We ran DFT (PBEsol) on Ag2InGaSSe3 [P1, no. 1] and found that its transverse speed of sound in a polycrystal is 1.716 km/s and its elastic Debye temperature is 197.2 K.
We ran HSE06+D3(BJ) on WMo3Se7Te [P3m1] (at 4.5 GPa) and found that its calculated band gap is 0.7 eV.
When Ba2Sr2SSe3 [Pmmm, no. 47] is calculated with DFT (r2SCAN), the mean electronic relative permittivity is 4.636 and the long-wavelength refractive index (mean over directions) is 2.153.
We ran DFT (LDA) on MgTa2Se6 (magnesium tantalum selenide) [Imm2, no. 44] (remark: doubtful: it includes the strain energy of another functional's geometry) and found that its energy of formation is -0.6 eV per atom.
When intermetallic Ir3Al5 [P2/m, no. 10] is calculated with hybrid DFT (HSE06), the volume is 16 Å³ per atom.
When B1 TiC is calculated with DFT (LDA) (remark: without LO-TO splitting), the top optical phonon is 554 cm⁻¹.
When LiMn3S4F2 [P-3m1] (+2% uniaxial strain along [11-20]) is calculated with rVV10 (remark: without LO-TO splitting), the top optical phonon is 344 cm⁻¹.
We ran TASK on 2H-MoTe2 (-1.5% [1-100] uniaxial strain) and found that its calculated smallest direct gap is 1.181 eV. Experimentally, MoTe2 (P63/mmc) has a smallest direct gap of 1.06 eV (roughly, as the A exciton's energy, at an unstated temperature, by spectroscopic ellipsometry, on exfoliated multilayer flakes).
We ran DFT (r2SCAN) on InAl4As2Sb3 [Cm] and found that its lowest optical phonon at the zone centre (negative if imaginary) is 45.47 cm⁻¹.
We ran HLE16 on chalcopyrite ZnGeP2 [I-42d] (+3.38% shear strain between [100] and [001]) and found that its mean electronic relative permittivity is 9.054 and its long-wavelength refractive index (mean over directions) is 3.009. Measurements on unstrained ZnGeP2 (chalcopyrite, I-42d) find an electronic permittivity of 10.07 and a refractive index of 3.09.
We ran DFT (PBEsol) on intermetallic AuSn2 [Fm-3m, no. 225] and found that its density of states within about 0.2 eV of the Fermi level is 0.542 states/eV per atom.
When PtPdPb4 [P4/mmm] is calculated with HISS, the lowest optical phonon at the zone centre (negative if imaginary) is 36.86 cm⁻¹.
When Ga4AlN2As3 [R3m, no. 160] (+1% isotropic strain within the (0001) plane) is calculated with optB86b-vdW, the calculated band gap is 0.0 eV.
When ordered Sn0.5Ge2.5C [Cmm2, no. 35] (at a pressure of 4 GPa) is calculated with DFT (PBEsol) (remark: doubtful: the cell's symmetry or starting geometry may have kept it from a lower structure), the lattice constant a is 7.021 Å, the lattice constant b is 7.375 Å, the lattice constant c is 5.334 Å, the density is 6.082 g/cm³, the mean distance to the nearest neighbour is 2.151 Å and the shortest distance from Ge to its first shell of neighbours is 2.052 Å.
When Zr2TiV3O2 [Imm2] is calculated with PET-OMat-S (machine-learned potential) (remark: doubtful: the cell is unstable against strain in DFT), the shear modulus (Hill average) is 30.88 GPa, the Young's modulus (Hill average) is 84.59 GPa, the Poisson's ratio (Hill average) is 0.369, the longitudinal speed of sound in a polycrystal is 5.086 km/s, the transverse speed of sound in a polycrystal is 2.314 km/s and the elastic Debye temperature is 315.3 K.
We ran r2SCAN+SOC on intermetallic WV2Ru5 [Fmm2, no. 42] and found that its volume is 14 Å³ per atom.